Crystal & Symmetry & Theory & Remark & Result & measured \\
\hline
GaSrGe & No. 194 & r2SCAN & - & phonon cut-off frequency ν_max 239 cm⁻¹; ⟨ωph⟩ 132 cm⁻¹; Debye temperature ΘD based on the mean phonon frequency ⟨ω⟩ 252 K; largest phonon DOS gap 0 cm⁻¹; zero-point energy 24.5 meV per atom; isochoric specific heat capacity (298 K) 0.313 J/(g K) & GaSrGe (alloy, P6/mmm): Debye temperature 250 K (calorimetric, T^3 term of normal-state low-temperature heat capacity) \\
thiospinel CoNi₂S₄ & No. 227 & r2SCAN & - & phonon cut-off frequency ν_max 387 cm⁻¹; ⟨ωph⟩ 246 cm⁻¹; Debye temperature ΘD based on the mean phonon frequency ⟨ω⟩ 472 K; largest phonon DOS gap 0 cm⁻¹; zero-point energy 45.8 meV per atom; isochoric specific heat capacity (298 K) 0.505 J/(g K) & - \\
InSc₂ & No. 194 & r2SCAN & - & phonon cut-off frequency ν_max 244 cm⁻¹; ⟨ωph⟩ 146 cm⁻¹; Debye temperature ΘD based on the mean phonon frequency ⟨ω⟩ 279 K; largest phonon DOS gap 8 cm⁻¹; zero-point energy 27.1 meV per atom; isochoric specific heat capacity (298 K) 0.349 J/(g K) & - \\
LiAsF₆ & No. 148 & r2SCAN & - & phonon cut-off frequency ν_max 753 cm⁻¹; highest zone-centre LO frequency 753 cm⁻¹; ⟨ωph⟩ 350 cm⁻¹; Debye temperature ΘD based on the mean phonon frequency ⟨ω⟩ 671 K; largest phonon DOS gap 120 cm⁻¹; zero-point energy 65.0 meV per atom & - \\
CaHfS3 & Pnma & r2SCAN & - & phonon cut-off frequency ν_max 416 cm⁻¹; ⟨ωph⟩ 194 cm⁻¹; Debye temperature ΘD based on the mean phonon frequency ⟨ω⟩ 371 K; largest phonon DOS gap 60 cm⁻¹; zero-point energy 36.0 meV per atom; isochoric specific heat capacity (298 K) 0.364 J/(g K) & - \\
Pb6LaO7Br & Cmcm & r2SCAN+rVV10 & - & phonon cut-off frequency ν_max 571 cm⁻¹; highest zone-centre LO frequency 560 cm⁻¹; ⟨ωph⟩ 212 cm⁻¹; Debye temperature ΘD based on the mean phonon frequency ⟨ω⟩ 406 K; largest phonon DOS gap 10 cm⁻¹; zero-point energy 39.3 meV per atom & - \\
ZnPtO3 & R-3 & r2SCAN & - & phonon cut-off frequency ν_max 669 cm⁻¹; ⟨ωph⟩ 367 cm⁻¹; Debye temperature ΘD based on the mean phonon frequency ⟨ω⟩ 704 K; largest phonon DOS gap 107 cm⁻¹; zero-point energy 68.3 meV per atom; isochoric specific heat capacity (298 K) 0.304 J/(g K) & - \\
YOF & No. 14 & r2SCAN & - & phonon cut-off frequency ν_max 636 cm⁻¹; highest zone-centre LO frequency 636 cm⁻¹; ⟨ωph⟩ 299 cm⁻¹; Debye temperature ΘD based on the mean phonon frequency ⟨ω⟩ 573 K; largest phonon DOS gap 0 cm⁻¹; zero-point energy 55.6 meV per atom & - \\
Nb₂O₅ & No. 11 & r2SCAN+rVV10 & - & phonon cut-off frequency ν_max 1025 cm⁻¹; highest zone-centre LO frequency 1025 cm⁻¹; ⟨ωph⟩ 389 cm⁻¹; Debye temperature ΘD based on the mean phonon frequency ⟨ω⟩ 746 K; largest phonon DOS gap 0 cm⁻¹; zero-point energy 72.3 meV per atom & - \\
SrAg2V4O12 & P4/nbm & r2SCAN & - & phonon cut-off frequency ν_max 973 cm⁻¹; highest zone-centre LO frequency 965 cm⁻¹; ⟨ωph⟩ 365 cm⁻¹; Debye temperature ΘD based on the mean phonon frequency ⟨ω⟩ 701 K; largest phonon DOS gap 140 cm⁻¹; zero-point energy 67.9 meV per atom & - \\
melilite-type ZnSr₂Si₂O₇ & - & r2SCAN & - & phonon cut-off frequency ν_max 1072 cm⁻¹; highest zone-centre LO frequency 1072 cm⁻¹; ⟨ωph⟩ 415 cm⁻¹; Debye temperature ΘD based on the mean phonon frequency ⟨ω⟩ 797 K; largest phonon DOS gap 162 cm⁻¹; zero-point energy 77.3 meV per atom & - \\
orthorhombic SrSnO3 & Pnma & r2SCAN & - & phonon cut-off frequency ν_max 751 cm⁻¹; ⟨ωph⟩ 311 cm⁻¹; Debye temperature ΘD based on the mean phonon frequency ⟨ω⟩ 597 K; largest phonon DOS gap 54 cm⁻¹; zero-point energy 57.9 meV per atom; isochoric specific heat capacity (298 K) 0.396 J/(g K) & - \\
CuCrSe2 & R3m & r2SCAN & may be too low, without LO-TO splitting & phonon cut-off frequency ν_max 298 cm⁻¹ & - \\
TaGaO₄ & No. 12 & r2SCAN & - & phonon cut-off frequency ν_max 1029 cm⁻¹; highest zone-centre LO frequency 1029 cm⁻¹; ⟨ωph⟩ 383 cm⁻¹; Debye temperature ΘD based on the mean phonon frequency ⟨ω⟩ 735 K; largest phonon DOS gap 76 cm⁻¹; zero-point energy 71.2 meV per atom & - \\
BaGe₆N₈ & No. 44 & r2SCAN & - & phonon cut-off frequency ν_max 933 cm⁻¹; highest zone-centre LO frequency 933 cm⁻¹; ⟨ωph⟩ 422 cm⁻¹; Debye temperature ΘD based on the mean phonon frequency ⟨ω⟩ 810 K; largest phonon DOS gap 105 cm⁻¹; zero-point energy 78.5 meV per atom & - \\
β-Na₂S₂ & - & r2SCAN & - & phonon cut-off frequency ν_max 450 cm⁻¹; ⟨ωph⟩ 178 cm⁻¹; Debye temperature ΘD based on the mean phonon frequency ⟨ω⟩ 342 K; largest phonon DOS gap 158 cm⁻¹; zero-point energy 33.1 meV per atom; isochoric specific heat capacity (298 K) 0.842 J/(g K) & - \\